Simulation summary

* Bi4V2O11 (space group P-1), neutral native O interstitial (O_i), 34-atom cell, μ_i = μ_i(pure element): GGA-PBEsol defect formation enthalpy ΔH_f 0.54 eV
* LaRh2CoB (space group P2/m), Zn dopant on a Co site (ZnCo), 1-in-6 replacement: GGA-PBEsol unit-cell edge length a 4.076 angstrom, lattice parameter b 4.218 angstrom, length of lattice vector c 4.219 angstrom, mean distance between the dopant and its 2 nearest neighbours 2.232 angstrom, change in average atomic volume 0.889 %
* CaIrGaAl (space group R3m), (11-20) surface, 8.5 Å film: vdW-DF-cx (remark: doubtful: it includes the strain energy of another functional's geometry) surface energy σ 1.51 J/m^2
* V4Cr3Ir (space group P4/mmm), Hf dopant on a vanadium site (Hf_V), 1-in-16 replacement: GGA-PBEsol substitution energy 0.87 eV
* Rh2Zn (space group I4/mmm), (001) face, 16.4 Å thick film: v2-sregTM electronic density of states near the Fermi level (within about 0.2 eV) 1.556 states/eV per atom
* InGa6P3Sb4 (space group Cm), neutral native In interstitial (In_i), 42-atom cell, μ_i = μ_i(pure element): r2SCAN+SOC (remark: doubtful: it includes the strain energy of another functional's geometry) defect formation enthalpy ΔH_f 1.78 eV
* BeP2 (beryllium diphosphide) (space group P41212), (001) face, 17.0 Å thick film: MGGAC calculated lowest direct bandgap 2.168 eV
* PtV2Te6 (space group C2/m), free-standing 2D crystal, 1 ML: HSE06+D3(BJ) vacuum work function 5.35 eV
* β1-Cu3Al (space group Fm-3m), Hg substituting for Al, 1 in 8: r²SCAN substitution energy 1.47 eV
* NiAs-type baria, (10-10) face, 9.7 Å thick film: r²SCAN CBM depth below vacuum 0.55 eV [lab value: BaO (Fm-3m): electron affinity = 1 eV]
* Hf3PtCu2Zn3 (space group P-62m), (10-10) face, 11.8 Å thick film: HSE vacuum work function 3.85 eV
* In2Ge (space group Fm-3m), (110) face, 7.2 Å thick film: r²SCAN average distance from each atom to its closest neighbor 2.914 angstrom, film thickness (nucleus to nucleus) 4.992 angstrom, minimum interatomic distance 2.831 angstrom
* MnAl (space group Pm-3m), Ta substituting for Al, 1 in 16: HSE (remark: doubtful) cell spin magnetic moment 58.12 Bohr magnetons
* 15R-SiC (space group R3m): HSE calculated largest E_g near the Fermi energy 2.853 eV, calculated energy of the lowest unoccupied state relative to the highest occupied state 2.853 eV [lab value: band gap = 3.0 eV (15R, indirect)]
* hexagonal zinc telluride (space group P63mc), Ag dopant on a Zn site (AgZn), 1-in-18 replacement: HSE calculated largest E_g near the Fermi energy 2.007 eV, calculated energy of the lowest unoccupied state relative to the highest occupied state 0.000 eV [lab value: ZnTe (P63mc): band gap = 2.3 eV (nanostructure, micro-photoluminescence of single nanowires at room temperature)]
* GeZrSSe3 (space group P1): DFT-LDA electronic density of states near the Fermi level (within about 0.4 eV) 0.208 states/eV per atom